First-principles data

When rhombohedral La2FeScO6 in R-3 is calculated with rSCAN, the largest spin moment on one atom is 4.092 μB.
We ran PBE+D3(BJ) on alpha-PtO2 in P-3m1 ((0001) in-plane biaxial strain of +3.6%) and found that its lattice constant a is 3.260 Å, its lattice constant c is 3.970 Å, its density is 10.32 g/cm³, its mean distance to the nearest neighbour is 2.073 Å, its shortest distance from O to its first shell of neighbours is 2.073 Å and its longest distance from O to its first shell of neighbours is 2.073 Å. Experimentally, unstrained PtO2 (P-3m1) has a = 3.1, c = 4.16 Å (powder) and a density of 10.2 g/cm³.
We ran DFT (r2SCAN) on tetragonal W2MoGe3Si3 in I4mm and found that its volume is 14.2 Å³ per atom.
We ran DFT (r2SCAN) on trigonal In2O3 in P3_121 ((11-20) in-plane biaxial strain of +1%) and found that its strain normal to the (11-20) plane is -0.920 %.
When 2H-SnS2 in P-3m1 is calculated with PBE+D3(BJ), the bulk modulus is 35 GPa. When it is measured, the bulk modulus is 29 GPa (berndtite, single crystal, isothermal, linear P-V fit to 5 GPa, static compression).
When Hf4AuAgAl6 in C2/m is calculated with DFT (PBEsol) (remark: doubtful: the average over energy may be far from the value at the Fermi level itself, and can even change the other way), the density of states within about 0.4 eV of the Fermi level is 0.654 states/eV per atom.
When h-BN in P63/mmc is calculated with optB88-vdW, the mean electron effective mass is 0.52 electron masses.
When monoclinic Au2CuSn3 in C2/m ((001) in-plane biaxial strain of +1.5%) is calculated with PET-MAD-S 1.6 (machine-learned potential), the volume is 21.8 Å³ per atom.
When trigonal LaLuO3 in P3m1 ((0001) in-plane biaxial strain of -2.4%) is calculated with DFT (PBE), the lattice constant a is 3.674 Å, the lattice constant c is 6.152 Å, the density is 8.357 g/cm³, the mean distance to the nearest neighbour is 2.272 Å and the strain normal to the (0001) plane is 2.605 %.
When tetragonal VWGe2Si2 in P4/mmm ((001) in-plane biaxial strain of +1%) is calculated with optB88-vdW, the density of states within about 0.2 eV of the Fermi level is 0.373 states/eV per atom, the energy relative to the unstrained cell is 3.043 meV/atom and the mean in-plane stress, positive in tension is 3.290 GPa.
When Pb6S5Se in C2/m (at 4 GPa) is calculated with DFT (PBEsol), the lattice constant a is 12.99 Å, the lattice constant b is 5.811 Å, the lattice constant c is 8.226 Å, the density is 8.357 g/cm³, the mean distance to the nearest neighbour is 2.885 Å and the shortest distance from Se to its first shell of neighbours is 2.906 Å.
We ran DFT (r2SCAN) on monoclinic KH2PO3Te in Cm (uniaxial [010] strain of +1.2%) and found that its volume is 16.6 Å³ per atom.
We ran DFT (PBE) on LuFe9Ge2 in I41/amd and found that its lattice constant a is 10.06 Å and its lattice constant c is 6.286 Å.
When rhombohedral TiNbGe2 in R-3m is calculated with SevenNet-l3i5 (machine-learned potential), the formation energy is -0.34 eV per atom.
When orthorhombic ordered PbS0.4Se0.4Te0.2 in Amm2 is calculated with PBE0 (remark: doubtful: it includes the strain energy of another functional's geometry), the energy relative to the I4mm order with 60% unlike pairs is 3.962 meV/atom.
We ran GW (G0W0 from PBE) on wurtzite BAs in P6_3mc (+2.4% equibiaxial strain in (0001), other strain components zero) and found that its theoretical band gap is 1.62 eV. In experiments on unstrained BAs (F-43m), the band gap is 1.8 eV (approximate value).